strontium zinc germanide (Sr4Zn3Ge) (space group Pmm2, no. 25) by r²SCAN -> formation energy per atom -0.3 eV/atom
TlIn5S7 (space group P21/m) by r²SCAN -> formation energy per atom -0.7 eV/atom
Ga3SiCN3 (space group Pm) by the Wannier-Mott model (on r2SCAN's masses and permittivity) (remark: by the Wannier-Mott model) -> calculated electron–hole binding energy counted in the optical gap E_opt 0.08 eV
yttrium nickel boride (Y3Ni19B10) (space group C2/m, no. 12) by r²SCAN -> calculated E_gap 0.0 eV
Cu3TaTe2S2 (space group Cmm2, no. 35) by r²SCAN -> shear modulus 26 GPa, Young modulus 63 GPa
BaZnS2 (space group Pnma) by r²SCAN -> density 4.46 g/cc, energy relative to the most stable decomposition products 30 meV atom⁻¹, cohesive energy of the solid 4.04 eV/atom
intermetallic Hf2ZnAl3 (space group R-3m, no. 166) by r²SCAN -> shear modulus 107 GPa, Young modulus 250 GPa
ordered Mg0.75Zn0.25O (space group Cm, no. 8), (10-1) facet by r²SCAN -> surface formation energy 1.4 J/m^2
potassium niobium bromide (K2Nb3Br9) (space group C2/m, no. 12) by r2SCAN+rVV10 -> density 4.41 g/cc, energy relative to the most stable decomposition products -8 meV atom⁻¹, cohesive energy of the solid 3.86 eV/atom
cubic silver oxide (space group Pn-3m, no. 224), NSP calculation by r²SCAN -> cell volume per atom 18 Å^3/atom; vs observed: Ag2O (Pn-3m): volume = 17.98 Å³/atom (diffraction)
Sb2Te2S (space group R-3m, no. 166) by HSE06+D3 -> cell volume per atom 28 Å^3/atom
perovskite lanthanum scandate by HSE (remark: without LO-TO splitting) -> ω_max(Γ) 673 1/cm
SrMg5Ge2 (space group Immm), interstitial O by LDA -> single-atom oxygen binding energy in the host 5.02 eV, ΔV on adding one O atom 6.3 Å³, net cell magnetic moment change ΔM for one added O atom 0.00 Bohr magnetons
Nb3Sb5O15 (space group Pnc2, no. 30) by G₀W₀@r2SCAN -> calculated G₀W₀ gap 3.34 eV
strontium iridium phosphide (SrIrP) (space group P213, no. 198), (412) facet by r²SCAN -> surface formation energy 1.2 J/m^2
aluminum tin carbide (Al4SnC4) (space group P63mc, no. 186) by r²SCAN -> cell volume per atom 12 Å^3/atom